1. Zr3Rh4Si4 (space group Immm): r²SCAN ΔE_f -1.10 eV/atom
2. PbNi7Ta16O48 (lead nickel tantalum oxide) (space group P-1): r2SCAN+U (remark: the magnetic order is undecided) max. atomic moment 1.72 μ_B, μ_0M_s 0.03 T, energy by which FM order is favored over the best competing order -3 meV per magnetic atom
3. AgMgGaTe3 (silver magnesium gallium telluride) (space group C222_1): r²SCAN net magnetization 0.00 μ_B/atom
4. Ta5Ga2C3 (tantalum gallium carbide) (space group R-3m): GGA-PBEsol average volume per atom 13.3 Å3/atom
5. intermetallic HfTa3Co2 (space group Fmm2): r²SCAN ΔE_f -0.16 eV/atom
6. La5AuTe4 (lanthanum gold telluride) (space group I4/m): r2SCAN+rVV10 ΔE_f -1.64 eV/atom
7. Sc2TeSe2 (space group Immm), pH: 7: a Pourbaix diagram (r2SCAN+rVV10, with tabulated energies of ions and oxides) thermodynamic driving force for aqueous decomposition at pH 7 and a potential of 1.23 V 4.29 eV/atom, fraction of atoms, not counting oxygen and hydrogen, that pass into solution or the gas phase at pH 7 and a potential of 1.23 V 40 %, PBR based on oxygen-containing solid products (pH 7, 1.23 V) 0.8
8. B2 ZnAu(221) surface: r²SCAN surface energy per unit area 0.94 J/m²
9. intermetallic Hf3Tc2Au (space group P4/mmm): r²SCAN net magnetization 0.00 μ_B/atom
10. Zn3CrN4 (space group Pmn21), neutral N vacancy: r²SCAN M_tot(with vacancy) − M_tot(pristine) 1 μ_B
11. tephroite (manganese(II) orthosilicate), (100) surface plane: r2SCAN+U E_ads(H) on an anion 0.99 eV
12. Ca2Pd2In (space group C2/c): r2SCAN+rVV10 elastic shear modulus 27 GPa, modulus of elasticity in tension 71 GPa
13. γ′-Ni3Al (space group Pm-3m): r2SCAN+rVV10 average volume per atom 10.9 Å3/atom
14. Ga2SeS5 (space group P1): r2SCAN+rVV10 m_h* along the lightest direction 1.15 m_0, hole effective mass in the heaviest direction 3.70 m_0, abs(E_v↑ − E_v↓) 0.00 eV, separation ΔE between the top valence band and the next lower band at the hole band edge 0.20 eV
15. intermetallic LiSr2Ga7(011) surface (space group C222): r²SCAN non-dissociative H2 adsorption energy with the r2SCAN functional -0.09 eV
16. Ti2Sn3O10 (titanium tin oxide) (space group Cmm2), Ir on the Sn site: r2SCAN, against HSE06's band edges donor depth below E_c 1.83 eV, acceptor level above the VBM 2.30 eV, depth ΔE of the deepest defect level from the closer of E_c and E_v 1.76 eV
17. orthorhombic zinc germanium nitride(100) surface (space group Pna2_1): the study of adsorption in HSE06 (starting from r2SCAN's structures) ΔE_O* (HSE06) 2.30 eV, ΔE_S* (HSE06) -0.15 eV, E_ads(O) − E_ads(S) (HSE06) 2.441 eV
18. SnTa2O6 (space group C2/c): HSE minimum vertical separation between the two lowest conduction bands near the CBM (HSE06, up to 5 eV) 0.15 eV
19. Ca4As2Te (space group I-42d): r2SCAN+rVV10 ΔE_f -1.55 eV/atom
20. ordered Sr0.5Ca0.5P (space group P-62m): HSE calculated electronic band gap 1.15 eV
21. K3YV2O8 (potassium yttrium vanadium oxide) (space group P-3m1): HSE calculated electronic band gap 4.98 eV
22. Ba7CaGa32O56 (space group C2): r²SCAN ρ 4.82 g cm⁻³, energy relative to competing phases 26 meV/atom, cohesive energy of the solid 5.06 eV/atom
23. BaInSb (barium indium antimonide) (space group Pnma): r2SCAN+rVV10 crystal elongation from the Wulff construction 1.02, flatness of the Wulff construction 1.086, fractional area of the dominant set of symmetry-equivalent faces on the Wulff polyhedron 36 %, area-weighted mean surface energy from the Wulff construction 0.61 J/m², E_form (5 nm NP) -0.739 eV/atom, sphericity of the Wulff shape 0.94
24. CdI2-type tin(IV) selenide: an optimally tuned hybrid (PBE-based, with a spin-orbit correction) calculated difference between the minimum direct gap and the fundamental gap with the optimally tuned hybrid functional 0.60 eV
25. alpha-yttrium pyrosilicate, Hf on the Y site: the study of a defect in HSE06 (with r2SCAN's lattice and size correction) HSE06 donor ionization energy 1.25 eV, HSE06 defect acceptor level above the VBM 5.30 eV, deepest defect level from the nearest band edge (HSE06) 1.25 eV
26. Gd5Si2BO13 (space group Pm): r²SCAN ΔE_f -3.50 eV/atom
27. Sc2SnC (space group P63/mmc), (0001) surface: r²SCAN surface energy per unit area 1.73 J/m²
28. intermetallic NiCu6(10-17) surface (space group R-3m): r²SCAN (remark: on (10−17), next to Cu and Ni) E_FS(H2 dissociation, adjacent fragments, r²SCAN) -1.02 eV
29. ScNiSi (scandium nickel silicide) (space group Pnma), rich: Si: r²SCAN surface formation energy of the most favourable termination of the easiest face at the Si-rich extreme 1.50 J/m²
30. α-bismuth niobate: HSE n-type Fermi surface complexity factor N_v*K* from HSE06 1.6, m_e* (HSE06, lightest direction) 0.99 m_0, HSE06 conduction-band effective mass in the heavy-mass direction 3.11 m_0, smallest HSE06-calculated vertical energy difference between the electron band and the next band near the CB edge 0.07 eV, assured electron complexity factor (HSE06) 1.3, assured conduction-band density of states effective mass at the HSE06 level 2.04 m_0
31. Ti3S (titanium sulfide) (space group Cmcm): r²SCAN elastic shear modulus 80 GPa, modulus of elasticity in tension 203 GPa
32. intermetallic TiV3(001) surface (space group P4/nmm): RPBE (remark: on (001), C next to Ti and V, O to Ti) ΔE‡(CO2* dissociation, RPBE) 0.37 eV, RPBE transition-state energy for CO2 dissociation -2.69 eV